{"compound": "C4O2SCl4", "space_group": "C2/c", "method": "r²SCAN+rVV10", "volume [Å³ per atom]": 18.6, "experiment": "volume = 19.09 Å³/atom (150 K, diffraction)"}